crystal & symmetry & case & functional & result & lab value \\
\hline
Cs$_3$RbS$_2$ & P-4m2, #115 & under 0.5 GPa & r2SCAN meta-GGA & lowest optical phonon at the zone centre (negative if imaginary) 41.29 cm⁻¹ & - \\
YInSSe & R3m, #160 & - & DFT (PBEsol) & formation energy -1.4 eV/atom & - \\
r-BN & R3m, #160 & - & PBEsol on HSE06 bands with spin–orbit coupling & electron mobility at 300 K (mean over directions) 258.5 cm²/(V s); electron mobility at 300 K (in the basal plane) 304.9 cm²/(V s); electron mobility at 300 K (along c) 165.7 cm²/(V s); hole mobility at 300 K (mean over directions) 144.3 cm²/(V s); hole mobility at 300 K (in the basal plane) 202.8 cm²/(V s); hole mobility at 300 K (along c) 27.49 cm²/(V s) & BN (F-43m): electron mobility 825 cm²/(V s) (295 K, Hall mobility, Hall effect); BN (cubic, F-43m): electron mobility 200 cm²/(V s) (300 K), hole mobility 500 cm²/(V s) (300 K, p-type, acceptor concentration 5e18 cm-3), hole mobility 500 cm²/(V s) (300 K), hole mobility 500 cm²/(V s) (5e+18 carriers per cm³, Hall mobility, p-type) \\
SiSn & P-6m2, #187 & +2% equibiaxial strain in (0001) & GFN1-xTB (tight binding) & energy relative to the unstrained cell 6.125 meV/atom; mean in-plane stress, positive in tension 2.017 GPa & - \\